As$_{2}$S$_{3}$ (P-1, no. 2), +1.5% uniaxial strain along [010]
functional: HSE06+D3
lattice parameter a: 5.763 Å
lattice parameter b: 8.985 Å
lattice parameter c: 10.65 Å
theoretical density: 3.153 g/cm³
nearest-neighbor distance averaged over all atoms: 2.251 Å
shortest S–X distance (X in the first shell): 2.244 Å
lab value: As2S3 (P-1): a = 5.758, b = 8.717, c = 10.268 Å (single crystal, single-crystal X-ray diffraction, on the paper's own axes); unstrained As2S3 (monoclinic, P21/c): density 3.43 g/cm³